Rb2CuSb (Cmcm)
functional: r2SCAN+rVV10
net moment: 0.0 μB/atom

Co5O8 (F-43m)
functional: r2SCAN+rVV10
density: 5.64 g/cm³
energy above competing phases: 73 meV/atom
cohesive energy: 4.93 eV/atom
states at Fermi level: 0.76 per eV per atom

příbramite (copper antimony diselenide)
functional: r2SCAN+D4
density: 6.06 g/cm³
energy above competing phases: 85 meV/atom

Tl2Cu3O4 (C2/m)
functional: r2SCAN+rVV10
density: 8.03 g/cm³
energy above competing phases: 158 meV/atom
cohesive energy: 3.77 eV/atom

P (phosphorus) (I4/mmm)
functional: optB86b-vdW
volume: 15 Å³/atom
lab value: P (Cmce): volume 19.03 Å³/atom (293 K, diffraction)

Cs2LiYF6 (Fm-3m)
functional: r2SCAN0
calculated band gap: 11.0 eV

elpasolite Cs2KScCl6 (Fm-3m)
functional: r2SCAN0
energy of formation: -2.5 eV/atom

PbO (lead(II) oxide) (Ibam)
functional: r2SCAN+rVV10
calculated band gap: 2.3 eV
lab value: PbO (phase not stated): band gap 1.9 eV (298 K)

CeMgPt (P-62m)
functional: DFT (PBE)
largest atomic moment: 0.62 μB
magnetisation: 0.13 T
size of the spin polarisation at Fermi level: 40 %
lead of parallel spins over the best other order: 5 meV per magnetic atom

LaNiAs (P6_3/mmc)
functional: DFT (PBE)
volume: 21 Å³/atom

RbAuI3 (I4/mmm)
functional: hybrid DFT (HSE06)
calculated least direct gap: 0.70 eV

cubic nickel(II) oxide
functional: hybrid DFT (HSE06)
energy of formation: -1.5 eV/atom
lab value: formation enthalpy -244.35 kJ/mol (298 K)

Rb2SnSi2O7 (R-3m)
functional: DFT (PBE)
energy of formation: -2.3 eV/atom

VMoCr2Ge (R3m), spin polarization neglected
functional: DFT (r2SCAN)
energy of formation: 0.0 eV/atom

double perovskite Cs2NaSmCl6
functional: hybrid DFT (HSE06)
remark: 4f levels left out
calculated band gap: 6.4 eV
lab value: Cs2NaSmCl6 (Fm-3m): optical gap 4.71 eV (nanostructure, UV-vis absorption)

cubic perovskite strontium manganite, double counting: following, kelvin: 600
functional: PBEsol+DMFT at 600 K, paramagnetic
gap of the paramagnet by DMFT: 1.4 eV
paramagnet's largest lasting local moment along one axis by DMFT: 2.9 μB
largest instantaneous local moment along one axis by DMFT: 3.13 μB
lab value: SrMnO3 (4H hexagonal perovskite, P63/mmc): band gap 2.5 eV (film, UV-Vis transmission)